compound & space group & system & method & remark & result & experimental value \\
\hline
bastnäsite-type CFO$_3$Y & - & - & PBE0 & - & E$_f$ -2.8 eV per atom & - \\
orthorhombic BrEr$_3$O$_4$ & Cmcm, No. 63 & - & DFT (PBE) & 4f moments left out & magnetization M 0.0 Bohr magnetons per atom & - \\
monoclinic B$_7$PRu$_9$ & Pm, No. 6 & - & r2SCAN meta-GGA & - & volume 11 Å³ per atom & - \\
Gd4TiO4Se4 & C2/m & - & DFT (PBE) & - & E$_f$ -2.6 eV per atom & - \\
antiperovskite AlCDy$_3$ & - & - & r2SCAN+rVV10 & - & volume 23 Å³ per atom & - \\
tetragonal ClFe$_2$O$_4$P & I4$_1$/a, No. 88 & - & r2SCAN+U & - & ρ 3.75 g/cc & - \\
orthorhombic Ga$_2$HfHgY & Pmc2$_1$, No. 26 & spin polarisation off & r2SCAN meta-GGA & - & ρ 9.90 g/cc; energy of cohesion 3.83 eV per atom; Fermi-level density of states 0.50 per eV per atom & - \\
layered Li$_2$MnO$_3$ & C2/m, No. 12 & u: 7.1, double counting: following, kelvin: 600 & PBEsol+DMFT at 600 K with U = 7.1 eV and no U on the anions, paramagnetic & - & paramagnetic DMFT band gap 1.7 eV; DMFT long-time local moment along one axis in the paramagnetic state, maximum over sites 2.8 μ_B; largest unscreened (instantaneous) local moment along one axis within DMFT 3.08 μ_B & Li2MnO3 (C2/m): band gap 2.17 eV (powder, diffuse reflectance) \\
NiMn(CN)4 & Immm & - & r2SCAN meta-GGA & - & E$_f$ 0.1 eV per atom & - \\
tetragonal ordered Rb$_{0.5}$K$_{1.5}$S & P$\bar{4}$m2, No. 115 & - & r2SCAN meta-GGA & - & volume 35 Å³ per atom & - \\
tetragonal Ca$_2$Eu$_2$OSb$_2$ & I4/mmm, No. 139 & - & DFT (PBE) & - & ρ 5.52 g/cc; energy above the convex hull of competing phases 54 meV/atom; energy of cohesion 3.88 eV per atom; Fermi-level density of states 0.19 per eV per atom & - \\
tetragonal AlCu$_2$Li$_2$Sc & P4mm, No. 99 & - & DFT (PBE) & - & calculated bandgap 0.0 eV & - \\
NaCl-type CsI & - & - & HSE06 hybrid DFT & - & E$_f$ -1.7 eV per atom & CsI (Pm-3m): formation enthalpy -337 kJ/mol (298 K) \\
monoclinic Pt$_3$S$_3$SeTl$_2$ & Pm, No. 6 & - & r2SCAN+rVV10 & - & modulus of rigidity 15 GPa; E-modulus 43 GPa & - \\
orthorhombic As$_2$Cs$_2$Pt & Pnma, No. 62 & - & r2SCAN meta-GGA & - & magnetization M 0.0 Bohr magnetons per atom & - \\
orthorhombic PRb & P2$_1$2$_1$2$_1$, No. 19 & - & LAK & - & ρ 3.10 g/cc; energy above the convex hull of competing phases 9 meV/atom & - \\